Calculated properties

According to r²SCAN, HfMo2O5 [P-1] has a volume of 12.6 Å³/atom.

At the r2SCAN+U level, tetragonal CuZn3Fe8O16 [#115] shows a bulk modulus of 183 GPa.

According to r2SCANh, LiAlH4 [Pnc2] (remark: the crystal is unstable) has an energy to give off H2 of 0.21 eV per molecule.

At the r2SCAN+U level, tetragonal Sr2YGaO5 [#129] (spin polarisation off) shows a volume of 14.1 Å³/atom.

At the HSE06+D3 level, monoclinic FeInIrS5 [#12] shows a net moment of 0.00 μB/atom.

According to r2SCAN+rVV10, IrSbTe [P213] has a net moment of 0.00 μB/atom.

According to r²SCAN, cubic NbSi4N7 [#216] has a shear modulus of 129 GPa and a Young's modulus of 326 GPa.

At the the RPA on formation and cohesion (on r2SCAN's orbitals) level, orthorhombic LiB2C5N [#38] shows a cohesive energy by the RPA of 6.26 eV per atom and a formation energy by the RPA of -0.38 eV per atom.

At the r2SCAN+rVV10 level, ZnIn2Te4 [I-4] shows an energy of formation of -0.47 eV/atom.

At the r²SCAN level, tetragonal CaV2P2 [#139] (remark: the magnetic order is undecided) shows a net moment of 0.00 μB/atom.

At the r²SCAN level, hexagonal TiVN2 [#194] shows a density of 5.77 g/cm³, an energy above competing phases of 125 meV/atom, a cohesive energy of 6.26 eV/atom and a states at Fermi level of 0.65 per eV per atom.

According to r2SCAN+rVV10, monoclinic AgMn2AlTe4 [#5] has a bulk modulus of 21 GPa.

According to r2SCAN+DMFT at 600 K with a fixed double counting, tetragonal KSr5Ti4V2N12 [#99] (double counting: fixed, bands: r2scan, kelvin: 600) has a magnetic ions' share of the states at the poorer edge of the gap by DMFT, taken as 0 if there is no gap or a wide band sets it of 0.00 %.

According to r2SCAN+rVV10, trigonal AlSiSe3 [#162] has a density of 4.25 g/cm³, an energy above competing phases of 1 meV/atom and a cohesive energy of 4.06 eV/atom.

At the r²SCAN level, Sr4O2(SO4)S [P-1] shows a density of 4.08 g/cm³, an energy above competing phases of 67 meV/atom and a cohesive energy of 5.06 eV/atom.

According to r2SCAN+U, ZrTiVO6 [Pna21] (remark: the magnetic order is undecided) has a largest atomic moment of 0.78 μB, a magnetisation of 0.12 T and a lead of parallel spins over the best other order of 1 meV per magnetic atom.

According to HSE06, SiOF2 [Ama2] has a calculated least direct gap of 8.70 eV.

According to r²SCAN, CaLaNi10 [P6/mmm] has a bulk modulus of 144 GPa.

According to r2SCANh, MgAl2S4 [Pnma] has an energy of formation of -1.43 eV/atom.

According to r²SCAN, cubic MnIr3 [#221] has a largest atomic moment of 3.41 μB, a magnetisation of 0.00 T, a size of the spin polarisation at Fermi level of 0.00 % and a lead of parallel spins over the best other order of -40 meV per magnetic atom.

As measured, In (I4/mmm) has a volume of 25.49 Å³/atom (diffraction). At the r²SCAN level, In [Fddd] (no spin) shows a volume of 27.0 Å³/atom.

At the r2SCAN+U+rVV10 level, monoclinic FeScSb2O6 [#14] shows an energy of formation of -2.13 eV/atom.

According to r²SCAN, the (201) surface plane of Sr-gehlenite (Sr2Al2SiO7) [#113] has an ionization energy of 6.02 eV.

Measurements on Fe2O3 (R-3c) find a shear modulus of 91 GPa. Measurements on Fe2O3 (hematite, R-3c) find a Young's modulus of 200 GPa (approximate). At the r2SCAN+U level, orthorhombic Fe2O3 (ferric oxide) [#51] shows a shear modulus of 59 GPa and a Young's modulus of 157 GPa.

According to r2SCAN+rVV10, triclinic YPSe3 [#2] has a density of 4.67 g/cm³, an energy above competing phases of 67 meV/atom and a cohesive energy of 4.29 eV/atom.

According to r²SCAN, ZrTi2Co [Pnma] has a bulk modulus of 116 GPa.

According to r²SCAN, the (001) surface plane of monoclinic Rb3Na2SiP3 [#14] has an ionization energy of 1.62 eV.

At the r²SCAN level, CrNi2Ir [I-4m2] shows a calculated band gap of 0.00 eV.

According to r2SCAN+rVV10, monoclinic Rh2Si2Se [#10] has a net moment of 0.00 μB/atom.

According to r²SCAN, orthorhombic Mn13Pd7Cu [#44] has a volume of 14.6 Å³/atom.

At the r²SCAN level, triclinic Nb2VMn6 [#1] shows a largest atomic moment of 3.10 μB, a magnetisation of 0.00 T and a size of the spin polarisation at Fermi level of 0.00 %.

At the r²SCAN level, BaIn2ZrSe6 [P-1] shows a density of 5.00 g/cm³, an energy above competing phases of 43 meV/atom and a cohesive energy of 4.09 eV/atom.